Computed values

[r2SCAN+rVV10] Nb2B3 (Cmcm): G = 225 GPa, Young's modulus E = 537 GPa
[DD-r2SCANH with spin-orbit coupling] LaGeS3 (P2_1/c): calculated bandgap energy = 3.19 eV
[r2SCAN+rVV10] Zr3InS (Cmcm), (130) surface: E_surf = 1.40 J/m2
[the study of a defect (r2SCAN, against HSE06's band edges)] MgF2 (magnesium difluoride) (Pbcn), interstitial Li: ΔEf of the defect at midgap under optimal growth conditions for its formation = -1.68 eV, interstitial formation energy at mid-gap (elemental reference) = -2.28 eV
[r2SCAN meta-GGA] Sc4TiN4(001) (I4/m): work function φ = 2.76 eV
[r2SCAN meta-GGA] lithiowodginite (LiTa3O8), (110) facet: Ead (intact H2, r2SCAN) = -0.18 eV
[r2SCAN meta-GGA] FeCo6 (R-3m): V/N = 11.1 A^3/atom
[r2SCAN+rVV10] Li3Pb (Fm-3m): V/N = 18.3 A^3/atom; vs observed: volume = 18.69 Å³/atom (diffraction)